Crystal & Symmetry & Case & experiment & Method & Remark & Result \\
\hline
D022 VPt3 & I4/mmm & - & formation enthalpy = -110 kJ/mol (direct synthesis calorimetry at 1473 K) & revPBE+D3 & - & formation enthalpy -0.47 eV/atom \\
fcc Ca & Fm$\bar{3}$m & - & - & BEEF-vdW & - & magnetization M 0.00 Bohr magnetons per atom \\
C14 Mn$_{2}$Nb & - & - & - & DFT (LDA) & - & magnetization M 0.00 Bohr magnetons per atom \\
α-GeSe & Pnma & - & band gap = 1.2 eV (optical) & optB88-vdW & - & calculated band gap E$_{g}$ 0.84 eV \\
cubic SnBaO$_{3}$ & Pm$\bar{3}$m & - & Poisson's ratio = 0.22 (cubic, ceramic, 298 K, about 95% dense, derived from measured E and G) & DFT-r2SCAN & - & Poisson's ratio (polycrystalline average) 0.232; C12 90.7 GPa; C13 90.7 GPa \\
monoclinic Cu$_{2}$GeS$_{3}$ & - & - & Debye temperature = 254 K (300 K) & HSE06+D3 & - & Debye temp. 357 K \\
MnCoNiLi$_{3}$O$_{6}$ & C2 & - & - & DFT-r2SCAN & - & cell volume per atom 8.3 Å3/atom \\
Al$_{2}$Ca$_{3}$Si$_{3}$O$_{12}$ & Ia$\bar{3}$d & - & - & rVV10 & - & calculated band gap E$_{g}$ 4.87 eV \\
Ti$_{5}$BaO$_{11}$ & P2$_{1}$/c & r2SCAN-D4 optimized structure & - & DFT-r2SCAN & - & high-frequency relative permittivity 5.42 \\
dhcp La & P63/mmc & - & volume = 37.42 Å³/atom (diffraction) & rev-vdW-DF2 & - & cell volume per atom 35.1 Å3/atom \\
MgZn2-type Os$_{2}$Sc & - & - & - & revPBE+D3 & - & magnetization M 0.00 Bohr magnetons per atom \\
LiI & Fm-3m & - & C44 = 13.5 GPa (300 K) & revPBE+D3 & - & C33 53.7 GPa; C44 18.4 GPa; C66 18.4 GPa \\
Ag$_{2}$Lu & I4/mmm & - & a = 3.628, c = 9.113 Å (MoSi2 type) & r2SCAN+rVV10 & - & unit-cell edge length a 3.610 Å; length of lattice vector c 9.070 Å \\
AgCs$_{2}$SbCl$_{6}$ double perovskite & Fm$\bar{3}$m & - & a = 10.713 Å (powder X-ray diffraction) & r2SCAN+D4 & - & unit-cell edge length a 10.665 Å \\
cubic CoSe$_{2}$ & - & - & a = 5.87 Å (trogtalite) & MS2 & - & unit-cell edge length a 5.847 Å \\
L21 TiCo$_{2}$Si & - & - & formation enthalpy = -245 kJ/mol, or -0.636 eV per atom (give or take 0.018, at 298 K, by direct synthesis calorimetry) & vdW-DF3-opt2 & - & formation enthalpy -0.68 eV/atom \\
CsNO$_{3}$-II & - & - & a = 10.902, c = 7.74 Å (diffraction) & DFT-HSE06 & - & unit-cell edge length a 11.076 Å; length of lattice vector c 7.846 Å \\
hexagonal La2O3 & P-3m1 & - & bulk modulus = 113 GPa (A-type hexagonal) & revPBE, Reuss's bound, as under hydrostatic pressure & - & K$_{0}$ 103 GPa \\
Fe$_{5}$Y$_{3}$O$_{12}$ & Ia$\bar{3}$d & - & electronic permittivity = 4.84 (garnet) & revPBE & - & high-frequency relative permittivity 8.66 \\
clinopyroxene FeCaSi$_{2}$O$_{6}$ & - & - & volume = 11.27 Å³/atom (297 K, diffraction) & revTPSS & - & cell volume per atom 11.3 Å3/atom \\
wurtzite AlN & P6$_{3}$mc & - & shear modulus = 131 GPa (ceramic, average over several tests, plate impact tests), Young's modulus = 350 GPa (hexagonal, ceramic, approximate), Poisson's ratio = 0.25 (ceramic, 298 K), C11 = 410 GPa, C12 = 140 GPa, C13 = 99 GPa & vdW-DF3-opt2 & - & isotropic shear modulus 123 GPa; effective isotropic Young modulus Y 305 GPa; Poisson's ratio (polycrystalline average) 0.244; C11 383 GPa; C12 132 GPa; C13 100 GPa \\
manganosite (MnO) & - & - & - & PBE+D3 & D3 may have made this false & calculated direct gap E$_{g}$^dir 1.46 eV \\
Cr2GaC & P63/mmc & - & bulk modulus = 188 GPa (powder, synchrotron XRD in a diamond anvil cell to 50 GPa) & DFT-HSE06 & - & K$_{0}$ 128 GPa \\
NdAlO3 & R-3c & - & - & HSEsol & - & high-frequency relative permittivity 4.10 \\
titanite (TiCaSiO$_{5}$) & C2/c & - & volume = 11.49 Å³/atom (diffraction) & optB88-vdW & - & cell volume per atom 11.6 Å3/atom \\
LiMnPO4 & Pnma & on the r2SCAN+D4 structure & - & DFT-HSE06 & on the structure from r²SCAN+D4 & high-frequency relative permittivity 2.82 \\
defect chalcopyrite In$_{2}$HgSe$_{4}$ & - & - & - & DFT-PBE & - & formation enthalpy -0.47 eV/atom \\
FeGe$_{2}$ & I4/mcm & - & ordered moment = 1.2 μB (for Fe) & DFT-PBE & - & local spin moment on Fe 1.49 Bohr magnetons \\
C15 Fe$_{2}$Lu & Fd$\bar{3}$m & - & - & DFT-r2SCAN & - & cell volume per atom 15.8 Å3/atom \\
Ti2AlN & P63/mmc & - & - & BEEF-vdW & - & formation enthalpy -1.12 eV/atom \\
Tl-2212 (Cu$_{2}$CaBa$_{2}$Tl$_{2}$O$_{8}$) & - & - & volume = 14.52 Å³/atom (diffraction) & PBE+D3 & - & cell volume per atom 14.8 Å3/atom \\
LiN$_{3}$ & C2/m & - & - & DFT-r2SCAN & - & cell volume per atom 10.7 Å3/atom \\